Hf2Ta3NbC4 (space group C2) by PET-OMAD-S (machine-learned potential) -> atomic volume 13 Å^3/atom
LaNbSe4 (space group I41/a) by DFT (PBEsol) -> atomic volume 27 Å^3/atom
MnInNO (space group Pmc21) by MACE-MPA-0 (machine-learned potential) (remark: not the ground state) -> atomic volume 15 Å^3/atom
half-Heusler MgPtSn by DFT-LDA -> atomic volume 20 Å^3/atom
Hf2WN (space group Immm) by HSE06 hybrid DFT -> atomic volume 16 Å^3/atom
infinite-layer LaNiO2 by HSE06 hybrid DFT (remark: doubtful) -> atomic volume 13 Å^3/atom
Ti2NbPd (space group #65) by MACE-MPA-0 (machine-learned potential) -> atomic volume 17 Å^3/atom
SnHg3ZnTe5 (space group #160) by HSE06 hybrid DFT -> atomic volume 36 Å^3/atom
Mg2Cd2HgTe5 (space group Imm2), +0.8% biaxial strain in the (100) plane by r2SCAN meta-GGA -> atomic volume 35 Å^3/atom
K3SbS3 (space group R3m) by r2SCAN meta-GGA -> atomic volume 31 Å^3/atom
CaSc2TiO6 (space group #148) by HSE06 hybrid DFT -> atomic volume 13 Å^3/atom
VNi5 (space group #12), +1.5% [001] uniaxial strain by HSE06 hybrid DFT -> atomic volume 11 Å^3/atom
L12 Pt3In, biaxial ε∥ = +1.6%, (111) plane by r²SCAN+D3(BJ) -> atomic volume 16 Å^3/atom [observed: unstrained Pt3In (Pm-3m): volume 15.86 Å³/atom (diffraction)]
Na3Nb2BiO9 (space group #164) by vdW-DF3-opt1 -> atomic volume 13 Å^3/atom
MgIrCuAl (space group #216) by r2SCAN meta-GGA -> atomic volume 14 Å^3/atom
PbO2 (space group #141), biaxial ε∥ = -3%, (100) plane by PET-MAD-S 1.6 (machine-learned potential) -> atomic volume 15 Å^3/atom [observed: unstrained PbO2 (P42/mnm): volume 13.88 Å³/atom (diffraction)]